Calculated properties

We ran r2SCAN+D4 on zinc-blende AlAs (F-43m) (-2% biaxial strain in the (111) plane) (remark: without LO-TO splitting) and found that its top optical phonon is 376 cm-1. Experimentally, unstrained AlAs (zinc blende, F-43m) has a highest zone-centre phonon of 363 cm⁻¹ (Raman). When NiMo<sub>3</sub>Ta<sub>2</sub> (R-3m) is calculated with DFT-PBEsol (remark: without LO-TO splitting), the top optical phonon is 357 cm-1. We ran DFT-PBEsol on Al<sub>3</sub>NiPtCu (P4mm) (remark: without LO-TO splitting) and found that its top optical phonon is 370 cm-1. When LaAgSi (I41md) (+2.4% biaxial strain in the (001) plane, other dimensions held) is calculated with DFT-HSE06 (remark: without LO-TO splitting), the top optical phonon is 276 cm-1. We ran DFT-PBEsol on KAlO2 (Pna21) (on the lattice of AgAlO2) (remark: without LO-TO splitting) and found that its top optical phonon is 1064 cm-1. We ran DFT (LDA) on GaPdSc (P-6m2) (remark: without LO-TO splitting) and found that its top optical phonon is 242 cm-1. When Ga<sub>3</sub>InSbAs<sub>3</sub> (Amm2) (external pressure of 0.5 GPa) is calculated with SevenNet-l3i5 (machine-learned potential) (remark: without LO-TO splitting), the top optical phonon is 217 cm-1. When AgSc<sub>2</sub>Si<sub>2</sub> (P4/mbm) is calculated with DFT-HSE06 (remark: without LO-TO splitting), the top optical phonon is 434 cm-1. We ran DFT-PBEsol on Zn<sub>3</sub>BeSeTe<sub>3</sub> (Amm2) (remark: without LO-TO splitting) and found that its top optical phonon is 469 cm-1. When GaHf<sub>2</sub> (I4/mmm) is calculated with N12 (remark: without LO-TO splitting), the top optical phonon is 173 cm-1. When GaS (Pnnm) is calculated with DFT-PBEsol (remark: without LO-TO splitting), the top optical phonon is 389 cm-1. In experiments on GaS (layered hexagonal, P63/mmc), the highest zone-centre phonon is 359 cm⁻¹ (Raman spectroscopy). When CsH<sub>2</sub>I (Pmmn) is calculated with HSE06+D3 (remark: without LO-TO splitting), the top optical phonon is 4343 cm-1. When InNiY (P-62m) is calculated with PET-MAD-S 1.6 (machine-learned potential) (remark: without LO-TO splitting), the top optical phonon is 202 cm-1. We ran DFT-r2SCAN on Ni2Al (Cmc21) (at 10 GPa) (remark: without LO-TO splitting) and found that its top optical phonon is 404 cm-1. When Hf<sub>3</sub>MgN<sub>4</sub> (Pm-3m) is calculated with DFT-HSE06 (remark: without LO-TO splitting), the top optical phonon is 555 cm-1. When Ca<sub>4</sub>AsTe<sub>2</sub>Cl (I4/mmm) (fixed Ca<sub>4</sub>SbTe<sub>2</sub>Cl cell) is calculated with DFT-r2SCAN (remark: without LO-TO splitting), the top optical phonon is 213 cm-1. When NbSrNO<sub>2</sub> (I4cm) is calculated with DFT-r2SCAN (remark: without LO-TO splitting), the top optical phonon is 928 cm-1. When MoW<sub>2</sub>TaN<sub>4</sub> (Amm2) is calculated with PET-MAD-S 1.6 (machine-learned potential) (remark: without LO-TO splitting), the top optical phonon is 591 cm-1. We ran DFT-PBEsol on In7P3As4 (R3m) (remark: without LO-TO splitting) and found that its top optical phonon is 319 cm-1. When PtLaAs (I4<sub>1</sub>md) (+3% biaxial (110) strain at constant perpendicular cell length) is calculated with SevenNet-0 (machine-learned potential) (remark: without LO-TO splitting), the top optical phonon is 152 cm-1. When Bi<sub>2</sub>GaIn (I-42d) is calculated with PET-OMat-S (machine-learned potential) (remark: without LO-TO splitting), the top optical phonon is 164 cm-1. We ran SevenNet-0 (machine-learned potential) on BiPb<sub>2</sub>YO<sub>6</sub> (C2/m) (remark: without LO-TO splitting) and found that its top optical phonon is 637 cm-1. We ran CHGNet 0.3.0 (machine-learned potential) on InCu<sub>2</sub> (C2/c) (remark: without LO-TO splitting) and found that its top optical phonon is 152 cm-1. We ran DFT-r2SCAN on ZnIr<sub>2</sub>Ba<sub>2</sub> (R-3m) (remark: without LO-TO splitting) and found that its top optical phonon is 225 cm-1.